formula	symmetry	functional	atomic volume [A^3/atom]	expt.
MgSO4	I-4	r2SCAN	17.1	MgSO4 (Pnma): volume 11.35 Å³/atom (diffraction)
PrCoSn2	P2_1/m	r2SCAN	23.3	-